First-principles data

ZnSnP0.208Sb1.792 [I-42d], random solid solution by r²SCAN+rVV10 => average volume per atom 30.0 Å³/atom
SrCaSiO4 [P2_1/c], random solid solution by r2SCAN => average volume per atom 13.2 Å³/atom
Ba2PdP3 [P21/c] by r²SCAN+rVV10 => average volume per atom 24.8 Å³/atom
Sr2TbAlSe5 [Cmc2_1] by r²SCAN+rVV10 => average volume per atom 26.7 Å³/atom
Gd3BiO7 [P-1] by r2SCAN => average volume per atom 14.4 Å³/atom
CuGa0.25In0.75Se2 [I-42d], random solid solution by r2SCAN => average volume per atom 23.9 Å³/atom
RuHf0.767Si0.233 [Pm-3m], random solid solution by r2SCAN => average volume per atom 15.8 Å³/atom
V0.067Hg0.933Se [F-43m], random solid solution by r²SCAN+rVV10 => average volume per atom 28.7 Å³/atom
ordered VSe0.5S1.5 [C2/m] by r²SCAN+rVV10 => average volume per atom 18.9 Å³/atom
CaPt3.8Zn1.2 [P6/mmm], random solid solution by r2SCAN => average volume per atom 17.8 Å³/atom
Co3NiSi8 [Pm-3m] by r2SCAN => average volume per atom 12.6 Å³/atom
NiCoAsO6 [P-31c] by r2SCAN => average volume per atom 9.2 Å³/atom
Lu0.208Sc1.792O3 [Ia-3], random solid solution by r2SCAN => average volume per atom 12.1 Å³/atom
FeSi0.233Ti0.767 [Pm-3m], random alloy by r2SCAN => average volume per atom 12.1 Å³/atom
Sb0.75Ga1.25O3 [C2/m], random solid solution by r2SCAN (remark: The cell didn't keep the structure that is given, since its atoms moved up to 1.7 Å from their sites, so its values are those of a distorted form) => average volume per atom 12.9 Å³/atom
Ba2CoGe2O7 [P-421m] by r²SCAN+U => average volume per atom 16.4 Å³/atom; vs experiment: volume 16.32 Å³/atom (300 K, diffraction)
Zr1.25Y3.75Ge3 [P6_3/mcm], random solid solution by r2SCAN => average volume per atom 23.7 Å³/atom
V1.5Ru0.5O5 [Pmmn], random alloy by r²SCAN+rVV10 => average volume per atom 12.4 Å³/atom
Mo0.762W0.238S2 [P6_3/mmc], random solid solution by r²SCAN+rVV10 => average volume per atom 18.1 Å³/atom
NiGeO3 [R-3] by r²SCAN+U => average volume per atom 9.6 Å³/atom
InSb0.111P0.889 [F-43m], random solid solution by r²SCAN+rVV10 => average volume per atom 26.4 Å³/atom
TlCaVO4 [P2_1/m] by r²SCAN+rVV10 => average volume per atom 16.9 Å³/atom
EuO(NO3) [Aem2] by r²SCAN+rVV10 => average volume per atom 12.4 Å³/atom
Ta2NbSe2S4 [Cm] by r²SCAN+rVV10 => average volume per atom 20.7 Å³/atom